Computed values

DD-RSH-CAM predicts that monoclinic RuAsSe (space group P21) has a calculated direct gap Eg,dir of 1.709 eV. MS2 gives MgHfO3 (space group P4mm) a calculated direct gap Eg,dir of 2.689 eV. HSE06 predicts that orthorhombic SiTe (space group Cmc21) (P21 before optimization) has a calculated direct gap Eg,dir of 1.122 eV. revM06 gives triclinic ZnInGaSe3Te (space group P1) (uniaxial strain ∥ [100]: -2.4%) a calculated direct gap Eg,dir of 3.411 eV. evGW0@PBEsol gives ε-Bi2O3 a calculated direct gap Eg,dir of 3.212 eV and an optical transition energy (median) of 6.979 eV. In the lab, Bi2O3 (β, tetragonal, P-421c) shows a band gap of 2.58 eV. HISS predicts that orthorhombic SrPtH4 (space group Immm) has a calculated direct gap Eg,dir of 3.319 eV, a harmonic average of the effective mass of holes over crystal directions of 0.571 m₀, a G_VRH of 18.93 GPa, a Young's modulus (Voigt–Reuss–Hill average) of 49.34 GPa, a Poisson's ratio (Voigt–Reuss–Hill average) of 0.304 and a polycrystalline longitudinal elastic wave velocity vl of 3.230 km/s. HSE06 predicts that orthorhombic Hf3Pt2NiSi3 (space group Imm2) has a calculated direct gap Eg,dir of 1.360 eV. DD-RSH-CAM gives cubic Kr (space group Im-3m) a calculated direct gap Eg,dir of 12.57 eV. Experiment gives Kr (solid, Fm-3m) a band gap of 11.7 eV (20 K, optical absorption). DD-r2SCANH gives rhombohedral Na3InCl6 (space group R3) (at 4 GPa) a calculated direct gap Eg,dir of 7.441 eV. MS0 predicts that monoclinic C9H9ClO3 (space group P21) (at 1.5 GPa) has a calculated direct gap Eg,dir of 3.367 eV. MGGAC predicts that tetragonal Ba4Zr3O10 (space group I4/mmm) has a calculated direct gap Eg,dir of 4.052 eV. HSE06 gives monoclinic Ca2LaBiO6 (space group C2/m) a calculated direct gap Eg,dir of 3.284 eV. rev-vdW-DF2 predicts that triclinic C3S8 (space group P-1) has a calculated direct gap Eg,dir of 1.469 eV. HSE06 gives monoclinic Pb2ScNbO6 (space group C2/m) a calculated direct gap Eg,dir of 3.484 eV and an optical transition energy (median) of 7.536 eV. In the lab, Pb2ScNbO6 (alloy, Pm-3m) shows a band gap of 3.2 eV (optical absorption edge). HSE06+D3(BJ) gives monoclinic C10H10F6IN2P (space group C2/m) (-1% (100) biaxial strain) a calculated direct gap Eg,dir of 4.695 eV. r2SCAN+rVV10 gives monoclinic HfSnS3Se (space group Pm) (remark: doubtful: the gap is so narrow that the bands may be crossed or inverted) a calculated direct gap Eg,dir of 0.827 eV.